Simulation summary

Formula	Space group	System	Method	Result	measured
Hg2ZnSTe2	I-4m2	(100) surface, 10.9 Å film	r2SCAN+D3(BJ)-ATM	surface energy 0.31 J/m2	-
CuIn3Ni	P3m1	lead-for-indium substitution (next to 3 Cu, 6 In and 2 Ni), substituted fraction x = 1/18	PET-MAD-S 1.6 (machine-learned potential)	substitution energy 0.79 eV	-
AlCu2InSe4	Fmm2	-	r²SCAN	volume 23.0 Å³/atom	-
CdNa2O4Ti(100) slab	I-4	d_slab = 10.2 Å	r2SCAN+D3(BJ)-ATM	electron affinity 3.34 eV	-
BaSSe	Cmcm	atomically thin sheet, 1-layer	HSEsol	electron affinity 3.14 eV	-
P2SrZn2	I4/mmm	silver-for-zinc substitution, substituted fraction x = 1/10	HSE06	theoretical widest gap near the Fermi level 0.533 eV; theoretical gap between filled and empty levels 0.000 eV	undoped P2SrZn2 (P-3m1): band gap 1.7 eV (powder, diffuse reflectance)
HfNTa(100) slab	P4/nmm	d_slab = 8.2 Å	vdW-DF-cx	work function 2.94 eV	-
FePd4Pt4(110) slab	I4/mmm	d_slab = 17.4 Å	optPBE-vdW	work function 5.35 eV	-